DFT results

r²SCAN run on Ir2Pt3 in R-3m finished: energy of formation = 0.0 eV per atom
r²SCAN run on omeiite (OsAs2) in Pnnm finished: calculated band gap = 0.8 eV [experiment: optical gap = 0.9 eV (at 300 K, by optical reflection, on a polycrystal)]
r2SCAN+rVV10 run on Ca4SiTe2 in I-42d, neutral Te vacancy finished: change of the net moment by a vacancy = 0.00 μB
r²SCAN run on Ce7Y2Pt2Pa2O24 in Immm, orthorhombic, (123) surface plane (remark: with the H2O split) finished: adsorption energy of H2O on a metal or metalloid ion = -2.00 eV, adsorption energy of H2O on a metal or metalloid ion less that of NH3 = 0.40 eV
r2SCAN+rVV10, harmonic run on Pb26BeS27 in R3m finished: lowest optical phonon at Γ (negative if imaginary) by r2SCAN = 34 cm⁻¹, highest phonon at Γ without the LO shift by r2SCAN = 592 cm⁻¹, top of the phonon spectrum by r2SCAN = 594 cm⁻¹
r²SCAN run on SnGe4Si5 in I-4, (310) surface finished: surface energy = 1.3 J/m²
r²SCAN run on Fe3Co in P4/mmm finished: shear modulus = 108 GPa, Young's modulus = 273 GPa
r2SCAN+D4 run on HfTe4 in P21/m, monoclinic finished: density = 6.77 g/cm³, energy above competing phases = 28 meV/atom
r2SCAN+rVV10 run on SbAs2I9 in P1, triclinic finished: bulk modulus = 11 GPa
r2SCAN+rVV10 run on BaLa3Y2Sb2Te4 in P4/mmm, tetragonal finished: density = 6.08 g/cm³, energy above competing phases = 99 meV/atom, cohesive energy = 4.92 eV/atom, states at Fermi level = 0.43 per eV per atom
r2SCAN+rVV10 run on BiInO2F2 in P2/c, monoclinic finished: energy of formation = -2.2 eV per atom
r²SCAN run on Na2CuSbS4 in I-4, tetragonal finished: energy of formation = -0.7 eV per atom
r²SCAN run on Ni3BeSi2 in P-3m1, trigonal finished: bulk modulus = 210 GPa
r2SCAN+U run on NiIn5V6O24 in P-1, triclinic finished: energy of formation = -2.1 eV per atom
r²SCAN run on Mn2Ir3Pd2 in I4/mmm finished: energy of formation = -0.3 eV per atom
HSE06+D3 run on Na2CdSiSe4 in I-4, tetragonal finished: energy of formation = -0.9 eV per atom